Crystal & Symmetry & Case & lab value & Functional & Remark & Result \\
\hline
Bi2S3 & R-3m & - & Bi2S3 (Pnma): smallest direct gap = 1.7 eV (electrodeposited film) & GW (G₀W₀@PBEsol) & - & calculated E_g^dir 0.893 eV \\
Ge2 Hg3 K2 S8 & #5 & shear strain of +1.12% between the [001] and [010] directions & unstrained Ge2 Hg3 K2 S8 (C2): optical gap = 2.7 eV (at an unstated temperature) & AM05 & - & calculated E_g 1.56 eV \\
Ge1 Si1 & #119 & - & - & PBEsol & - & ρ_calc 5.026 g/cm³; a-axis length 4.959 Å; length of lattice vector c 2.707 Å; mean distance between the germanium site and the 6 closest atoms 2.616 Å \\
Co4GeSi3 & R3 & at 6 GPa & - & GFN1-xTB (tight binding) & - & V/N 11.3 A^3/atom \\
Se3 Te1 W2 & - & two-dimensional crystal, under an in-plane biaxial strain of +3.2% & - & WC & doubtful & directional harmonic mean hole mass ⟨1/m_h*⟩⁻¹ 2.116 m_e \\
As3 Ga2 In2 P1 & #160 & - & - & SevenNet-0 (machine-learned potential) & - & V/N 25.8 A^3/atom \\
Li1 Na1 Se2 & #194 & - & - & PET-OMat-S (machine-learned potential) & without LO-TO splitting & highest-frequency Γ mode without LO–TO splitting 223 cm-1 \\
Hf1 Mo1 S4 & #6 & (001) plane strained biaxially by -1% & - & PBE+D3(BJ) & - & DOS within ~0.2 eV of E_F 0.531 states/eV per atom; strain energy per atom 2.787 meV per atom; average of the two in-plane principal stresses (tension taken as positive) -2.266 GPa \\
C3 Pb2 Si3 Sn2 & #156 & - & - & rev-vdW-DF2 & - & V/N 18.8 A^3/atom \\
hexagonal BaVS3 & - & - & - & r²SCAN+rVV10 & doubtful: it includes the strain energy of another functional's geometry & heat of formation -1.73 eV atom⁻¹ \\
S & #154 & - & S (Fddd): volume = 25.76 Å³/atom (298 K, diffraction) & PBE+D3(BJ) & - & V/N 23.4 A^3/atom \\
Ag1 Li1 Nb1 O6 Ta1 & #146 & cell parameters taken from NaLiTaNbO6 & - & HSE06@PBE & - & calculated E_g^dir 4.085 eV \\
Mo2SSe3 & - & sheet, -0.75% biaxial strain in its plane & - & PET-OMAD-S+D3(BJ) (machine-learned potential) & - & strain energy per atom 1.562 meV per atom; average in-plane stress (tensile positive) -1.140 N/m \\
Cd1 Se3 Zn2 & #156 & - & - & PBEsol & - & directional harmonic mean hole mass ⟨1/m_h*⟩⁻¹ 0.205 m_e \\
Cu1 Ir2 & #140 & - & - & PBE & - & V/N 13.9 A^3/atom \\
Cd1 Pb3 Se4 & #12 & (100) plane strained biaxially by +3% & - & PBE & - & strain energy per atom 10.55 meV per atom; average of the two in-plane principal stresses (tension taken as positive) 1.906 GPa \\
corundum-type Ga2O3 & - & +2.4% strain along the [11-20] axis, no transverse cell relaxation & Ga2O3 (alpha (corundum, rhombohedral), R-3c): electron mass = 0.297 m_e (film, in the basal plane, infrared ellipsometry) & vdW-DF-cx & - & conduction-band effective mass 0.21 m_e \\
Co1 Ge4 Ni1 & #166 & - & - & r2SCAN & - & heat of formation -0.10 eV atom⁻¹ \\
Cu1 O2 Zn1 & #166 & P = 12 GPa & - & PET-OMat-S (machine-learned potential) & - & enthalpy difference with respect to the Cm structure -64.86 meV per atom \\
Mn5 S4 Se1 & #8 & - & - & PBEsol & - & ρ_calc 3.753 g/cm³; average nearest-neighbor distance ⟨d_NN⟩ 2.386 Å; a-axis length 13.01 Å; b 3.920 Å; length of lattice vector c 9.611 Å; angle β between the conventional lattice vectors a and c 119.5 deg \\
Al1 O3 Sc1 & #167 & P = 2 GPa & Al1 O3 Sc1 (perovskite, Pnma) at ambient pressure: density = 4.28 g/cm³ & PBEsol & - & a-axis length 5.111 Å; length of lattice vector c 12.37 Å; ρ_calc 4.269 g/cm³; average nearest-neighbor distance ⟨d_NN⟩ 1.906 Å; mean distance between the scandium site and the 12 closest atoms 2.573 Å \\
Cd1 K4 P2 & #166 & uniaxial strain ∥ [0001]: +2% & - & revPBE+D3(BJ) & - & calculated E_g^dir 1.129 eV \\
In3Al5N8 & Pm & - & - & r2SCAN & - & ε_s 9.7 \\
Ge2 Si1 Zr1 & #115 & - & - & PBEsol & - & DOS within ~0.2 eV of E_F 0.623 states/eV per atom; average electron speed at the Fermi level 2.988 10⁵ m/s \\